Computed values

chromium oxide trifluoride (P4_1, #76) | r2SCAN+U | average vibrational frequency of the chromium atoms: 381 cm^-1 | average vibrational frequency of the oxygen atoms: 456 cm^-1 | average vibrational frequency of the fluorine atoms: 326 cm^-1
MoSeCl3 (C2/c) | r2SCAN+U+rVV10 | average vibrational frequency of the molybdenum atoms: 194 cm^-1 | average vibrational frequency of the selenium atoms: 158 cm^-1 | average vibrational frequency of the chlorine atoms: 193 cm^-1
Ti4GeSi7 (P-1, #2) | r2SCAN meta-GGA | average vibrational frequency of the titanium atoms: 266 cm^-1 | average vibrational frequency of the germanium atoms: 190 cm^-1 | average vibrational frequency of the silicon atoms: 300 cm^-1
nickel(II) tungstate (C2/m, #12) | r2SCAN+U | average vibrational frequency of the nickel atoms: 227 cm^-1 | average vibrational frequency of the tungsten atoms: 205 cm^-1 | average vibrational frequency of the oxygen atoms: 479 cm^-1
β-ferrous selenide (P4/nmm, #129) | r2SCAN+rVV10 | DOS-weighted average phonon frequency ωav: 172 cm^-1 | Debye temperature θD from the average phonon frequency: 330 K | largest phonon band gap: 0 cm^-1 | zero-point energy: 32.0 meV per atom | specific heat at constant volume at 298 K: 0.346 J/g·K; vs experiment: Debye temperature 223 K (in the orthorhombic phase below about 90 K, from the low-temperature heat capacity, on a single crystal)
Sc4Ir7Ge6 (Im-3m) | r2SCAN meta-GGA | average vibrational frequency of the scandium atoms: 181 cm^-1 | average vibrational frequency of the iridium atoms: 130 cm^-1 | average vibrational frequency of the germanium atoms: 206 cm^-1
Cs3Sr2USe6 (C2/m) | r2SCAN+rVV10 | average vibrational frequency of the cesium atoms: 59 cm^-1 | average vibrational frequency of the strontium atoms: 116 cm^-1 | average vibrational frequency of the uranium atoms: 112 cm^-1 | average vibrational frequency of the selenium atoms: 121 cm^-1
Ca2SF2 (P-3m1, #164) | r2SCAN meta-GGA | average vibrational frequency of the calcium atoms: 207 cm^-1 | average vibrational frequency of the sulfur atoms: 234 cm^-1 | average vibrational frequency of the fluorine atoms: 248 cm^-1
Ba3Mn2S6 (I4/mmm, #139) | r2SCAN+rVV10 | average vibrational frequency of the barium atoms: 85 cm^-1 | average vibrational frequency of the manganese atoms: 182 cm^-1 | average vibrational frequency of the sulfur atoms: 191 cm^-1
YIn3S6 (P2_1/m, #11) | r2SCAN meta-GGA | average vibrational frequency of the yttrium atoms: 138 cm^-1 | average vibrational frequency of the indium atoms: 113 cm^-1 | average vibrational frequency of the sulfur atoms: 234 cm^-1
Rb2CuCl3 (Pnma, #62) | r2SCAN+rVV10 | average vibrational frequency of the rubidium atoms: 80 cm^-1 | average vibrational frequency of the copper atoms: 91 cm^-1 | average vibrational frequency of the chlorine atoms: 150 cm^-1
Hg3VS2F6 (C2/m, #12) | r2SCAN+U+rVV10 | average vibrational frequency of the mercury atoms: 76 cm^-1 | average vibrational frequency of the vanadium atoms: 351 cm^-1 | average vibrational frequency of the sulfur atoms: 293 cm^-1 | average vibrational frequency of the fluorine atoms: 280 cm^-1
CuFeAlO4 (P2_1, #4) | r2SCAN+U | average vibrational frequency of the copper atoms: 212 cm^-1 | average vibrational frequency of the iron atoms: 269 cm^-1 | average vibrational frequency of the aluminum atoms: 406 cm^-1 | average vibrational frequency of the oxygen atoms: 462 cm^-1
AgPS3 (C2/m) | r2SCAN meta-GGA | average vibrational frequency of the silver atoms: 60 cm^-1 | average vibrational frequency of the phosphorus atoms: 391 cm^-1 | average vibrational frequency of the sulfur atoms: 242 cm^-1
CoPtIrO6 (P-31c, #163) | r2SCAN+U | DOS-weighted average phonon frequency ωav: 380 cm^-1 | Debye temperature θD from the average phonon frequency: 728 K | largest phonon band gap: 100 cm^-1 | zero-point energy: 70.6 meV per atom | specific heat at constant volume at 298 K: 0.306 J/g·K
YBi2O4Br (P4/mmm, #123) | r2SCAN meta-GGA | average vibrational frequency of the yttrium atoms: 176 cm^-1 | average vibrational frequency of the bismuth atoms: 113 cm^-1 | average vibrational frequency of the oxygen atoms: 390 cm^-1 | average vibrational frequency of the bromine atoms: 84 cm^-1
rock-salt AgBr (Fm-3m) | r2SCAN meta-GGA | average vibrational frequency of the silver atoms: 63 cm^-1 | average vibrational frequency of the bromine atoms: 87 cm^-1
Sr6YMn(BO3)6 (P-1, #2) | r2SCAN+U | average vibrational frequency of the strontium atoms: 136 cm^-1 | average vibrational frequency of the yttrium atoms: 185 cm^-1 | average vibrational frequency of the manganese atoms: 283 cm^-1 | average vibrational frequency of the boron atoms: 896 cm^-1 | average vibrational frequency of the oxygen atoms: 465 cm^-1
C7H6FNO4 (C2/c, #15) | r2SCAN+rVV10 | average vibrational frequency of the carbon atoms: 915 cm^-1 | average vibrational frequency of the hydrogen atoms: 1663 cm^-1 | average vibrational frequency of the oxygen atoms: 509 cm^-1 | average vibrational frequency of the nitrogen atoms: 804 cm^-1 | average vibrational frequency of the fluorine atoms: 219 cm^-1
rubidium pentasulfide (P2_12_12_1, #19) | r2SCAN+rVV10 | average vibrational frequency of the rubidium atoms: 74 cm^-1 | average vibrational frequency of the sulfur atoms: 217 cm^-1
CuInSeS (R3m) | r2SCAN meta-GGA | DOS-weighted average phonon frequency ωav: 156 cm^-1 | Debye temperature θD from the average phonon frequency: 299 K | largest phonon band gap: 31 cm^-1 | zero-point energy: 29.0 meV per atom | specific heat at constant volume at 298 K: 0.325 J/g·K
SrVO(PO4) (C2/c, #15) | r2SCAN+U | average vibrational frequency of the strontium atoms: 139 cm^-1 | average vibrational frequency of the vanadium atoms: 281 cm^-1 | average vibrational frequency of the phosphorus atoms: 636 cm^-1 | average vibrational frequency of the oxygen atoms: 486 cm^-1
La2TeI2 (R-3m, #166) | r2SCAN+rVV10 | average vibrational frequency of the lanthanum atoms: 96 cm^-1 | average vibrational frequency of the tellurium atoms: 122 cm^-1 | average vibrational frequency of the iodine atoms: 75 cm^-1
Zn4B6O13 (I-43m) | r2SCAN meta-GGA | average vibrational frequency of the zinc atoms: 194 cm^-1 | average vibrational frequency of the boron atoms: 853 cm^-1 | average vibrational frequency of the oxygen atoms: 590 cm^-1